Calculated properties

zinc-blende GaSb in F-43m; MACE-MPA-0 (machine-learned potential); mean atomic volume: 29.8 Å³ per atom
Si2Zr in No. 11; MACE-MPA-0 (machine-learned potential); mean atomic volume: 16.7 Å³ per atom [measured: Si2Zr (Cmcm): volume 16.71 Å³/atom (diffraction)]